Calculations on AgHg₂AlS₄ (I4̄2m) with r2SCAN yield a bulk modulus B_0 of 63 GPa.
With r2SCAN, we obtain for Th₃UN₆ (R3̄) a bulk modulus B_0 of 170 GPa.
With r2SCAN+rVV10, we obtain for SrSnGeO₅ (P1̄) a bulk modulus B_0 of 105 GPa.
With r2SCAN+rVV10, we obtain for Nb₄SiC₃ MAX phase a bulk modulus B_0 of 257 GPa.
With r2SCAN+rVV10, we obtain for Sc₂O (I4₁/amd) a bulk modulus B_0 of 123 GPa.
With r2SCAN+rVV10, we obtain for TaOsTe₄ (Pmn2₁) a bulk modulus B_0 of 43 GPa.
Calculations on Ti2VIn (Cmcm) with r2SCAN yield a bulk modulus B_0 of 106 GPa.
With r2SCAN, we obtain for scheelite-type lutetium orthovanadate (I4₁/a) a bulk modulus B_0 of 166 GPa. Experimentally, LuVO4 (I41/amd) has a bulk modulus of 147 GPa (powder, high-pressure X-ray diffraction in methanol-ethanol).
Calculations on Y6In2O (Fm-3m) with r2SCAN yield a bulk modulus B_0 of 65 GPa.
Calculations on Nb₃Ru₅B₂ (P4/mbm) with r2SCAN yield a bulk modulus B_0 of 288 GPa.
Calculations on NbVB₄ (P6/mmm) with r2SCAN yield a bulk modulus B_0 of 295 GPa.
With r2SCAN+rVV10, we obtain for 3R-ZIS a bulk modulus B_0 of 52 GPa.
Calculations on NbCuGe (Pnma) with r2SCAN yield a bulk modulus B_0 of 177 GPa.
Calculations on CrVO₃ (R3c) with r2SCAN+U yield a bulk modulus B_0 of 229 GPa.
Calculations on Hf₂ZrO (Cc) with LDA yield a bulk modulus B_0 of 163 GPa.
Calculations on Ba₂Si₅N₈ (Pmn2₁) with r2SCAN yield a bulk modulus B_0 of 174 GPa.
Calculations on TlCoTe₂ (P3̄m1) with r2SCAN+rVV10 yield a bulk modulus B_0 of 55 GPa.
Calculations on LaCuIn (P6̄2m) with r2SCAN+rVV10 yield a bulk modulus B_0 of 69 GPa.
Calculations on Y₂Cu₂Se (R3̄m) with r2SCAN+D4 yield a bulk modulus B_0 of 82 GPa.
Calculations on K₂Dy(CO₃)(PO₄) (P2₁/m) with r2SCAN yield a bulk modulus B_0 of 39 GPa.
With r2SCAN, we obtain for LaPd₈Cu₄ (I4/mmm) a bulk modulus B_0 of 154 GPa.
With r2SCAN, we obtain for MgNiIr (Imma) a bulk modulus B_0 of 176 GPa.
Calculations on BaFe₂O₄ (barium monoferrite) (P6₃) with r2SCAN yield a bulk modulus B_0 of 71 GPa.
Calculations on BiIn3S6 (P21/m) with r2SCAN+rVV10 yield a bulk modulus B_0 of 39 GPa.
Calculations on Dy2(CN2)NBr (Cmmm) with r2SCAN+rVV10 yield a bulk modulus B_0 of 98 GPa.
Calculations on CaCd₂Se₂S (Cmc2₁) with r2SCAN+rVV10 yield a bulk modulus B_0 of 49 GPa.
With r2SCAN+rVV10, we obtain for Sc₂GeSe₄ (C2/m) a bulk modulus B_0 of 54 GPa.
With r2SCAN, we obtain for Ca3Ni2Zn2P4 (P-3m1) a bulk modulus B_0 of 84 GPa.
Calculations on Cs₂Mg₂Te₃ (C2/m) with r2SCAN+rVV10 yield a bulk modulus B_0 of 20 GPa.
With r2SCAN, we obtain for Sr₃Cr₂O₈ (R3̄m) a bulk modulus B_0 of 90 GPa.
With r2SCAN, we obtain for CaMgPd (Pnma) a bulk modulus B_0 of 55 GPa.
With r2SCAN+rVV10, we obtain for InSb₄Se₇ (P3̄m1) a bulk modulus B_0 of 36 GPa.